* BaEr2PtO5 (space group Pnma): r2SCAN atomic volume 14.2 Å3/atom
* NaTaW2Si6N12 (space group P6_3/mcm): r2SCAN atomic volume 11.2 Å3/atom
* NdAlO3 (space group R-3c): r2SCAN atomic volume 10.6 Å3/atom [measured: volume 10.69 Å³/atom (diffraction)]
* AgMg2AlS4 (space group Cmmm): r2SCAN+rVV10 atomic volume 17.3 Å3/atom
* BaTeF6 (space group P2_1): r2SCAN+rVV10 atomic volume 14.9 Å3/atom [measured: BaTeF6 (Fdd2): volume 16.11 Å³/atom (diffraction)]
* Cu2In3Ge (space group P-4m2): r2SCAN atomic volume 19.8 Å3/atom
* WB2 (space group R-3m): optB86b-vdW atomic volume 9.6 Å3/atom [measured: WB2 (P6/mmm): volume 8.03 Å³/atom (diffraction)]
* ErHSe (space group P-6m2): r2SCAN atomic volume 16.0 Å3/atom